First-principles data

When a freestanding sheet of niobium sulfide NbS2 in P63mc, no. 186 (3 layers) is calculated with LDA (VWN), the calculated band gap is 0.00 eV. In the lab, bulk NbS2 (phase not stated) shows a band gap of 0 eV (a metal, no gap). We ran DFT-PBEsol on the (001) surface of PdSeS in P21/c (5.7 Å film) and found that its mean distance to the nearest neighbour is 2.258 Å, its distance between the film's outermost nuclei is 3.782 Å and its shortest distance between two atoms is 2.001 Å. When the platinum nickel silicide PtNiSi in I-4m2, no. 119 is calculated with DFT-PBE, the lattice constant a is 3.939 Å, the lattice constant c is 5.493 Å, the density is 10.98 g/cm³, the mean distance to the nearest neighbour is 2.401 Å and the shortest distance between two atoms is 2.401 Å. We ran vdW-DF-cx on the (11-20) facet of ZrTiCS in R3m, no. 160 (10.0 Å film) and found that its calculated band gap is 0.00 eV. We ran LAK on substitutional indium on the silicon site (site 1 of 2) in HfSnSi2O8 in I-4m2, no. 119 (1 in 6) (remark: doubtful: it includes the strain energy of another functional's geometry) and found that its substitution energy is 7.77 eV. When ordered InP0.25As0.75 in Cmm2, no. 35 is calculated with r2SCAN+D3(BJ), the calculated widest gap near the Fermi level is 0.386 eV and the calculated gap between filled and empty levels is 0.386 eV. We ran HSE06@PBE on a freestanding sheet of 10H-PbI2 (3 layers) and found that its calculated band gap is 3.01 eV. Experimentally, PbI2 (R-3m) has a band gap of 2.98 eV (film, 1 layer, scanning tunnelling spectroscopy). We ran PBE+D3(BJ) on a neutral Se vacancy in TaWS2Se2 in P-6m2 (24-atom cell, from the pure elements) and found that its formation energy is 3.28 eV. We ran HSE06@PBE on the zirconium platinum silicide ZrPtSi in F-43m, no. 216 and found that its calculated band gap is 1.61 eV. When NbWS3Se in P3m1, no. 156 is calculated with DFT (LDA) (remark: doubtful), the density of states within about 0.4 eV of the Fermi level is 0.388 states/eV per atom. We ran revPBE on Sc2SiGeO7 in Cm, no. 8 (remark: doubtful: it includes the strain energy of another functional's geometry) and found that its energy of mixing from Sc2Si2O7 and Sc2Ge2O7 in the C2/m structure is 6.890 meV/atom. When the (11-20) facet of Si3CGe2 in P3m1, no. 156 (5.5 Å film) is calculated with DFT (LDA), the work function is 4.93 eV. When the neutral selenium vacancy in a sheet of gallium selenide GaSe (36-atom cell, Se-rich) is calculated with DFT-PBEsol, the formation energy is 2.72 eV. When a freestanding sheet of ordered GeTe0.75Se0.25 is calculated with SCAN (remark: doubtful: it includes the strain energy of another functional's geometry), the energy of mixing from GeSe and GeTe as such sheets is 6.744 meV/atom. When Fe substituting for Ir in Ru3Ir in P-3m1 (12.5% Fe) is calculated with DFT-r2SCAN, the lattice constant a is 2.713 Å, the lattice constant c is 17.18 Å, the mean distance from the doped site to its 12 nearest neighbours is 2.702 Å and the change in volume per atom is -0.371 %. We ran PBE+D3(BJ) on a freestanding sheet of ordered Sb2Se1.5Te1.5 in Pm, no. 6 (2 layers) and found that its cleavage energy is 0.56 J/m2. We ran HSE06@PBE on the (101) facet of Bi2O2Se in I4/mmm, no. 139 (11.1 Å film) and found that its ionization energy is 5.10 eV. Experimentally, Bi2O2Se (I4/mmm) has an ionisation energy of 5.1 eV (n-type, valence band level). When La2FeO2S2 in C2/m, no. 12 is calculated with DFT-PBEsol (remark: doubtful: the gap is so narrow that the bands may be inverted), the mean electron effective mass is 1.38 m_e. We ran DFT (LDA) on MnZnS2 in P4/mmm and found that its lattice constant a is 3.459 Å and its lattice constant c is 4.970 Å. When a freestanding sheet of Pt2SSe2Te in P3m1, no. 156 (3 layers) is calculated with PBE+D3(BJ), the mean distance to the nearest neighbour is 2.531 Å, the height between the outermost atoms is 26.87 Å and the mean spacing of the layers is 9.649 Å. When the (0001) facet of D019 Mg0.25Cd0.75 in P63/mmc, no. 194 (7.6 Å film) is calculated with DFT-PBE, the surface energy is 0.41 J/m2. When a neutral Te vacancy (site 3 of 5) in BiSb3SeTe5 in Cm (30-atom cell, from the pure elements) is calculated with r2SCAN+rVV10, the formation energy is 1.55 eV. We ran DFT-PBEsol on zircon-type ScPO4 (remark: doubtful) and found that its hole mass (harmonic mean over directions) is 2.431 m_e. When the tantalum titanium nitride TaTiN2 in P-6, no. 174 is calculated with LAK, the density of states within about 0.4 eV of the Fermi level is 0.327 states/eV per atom.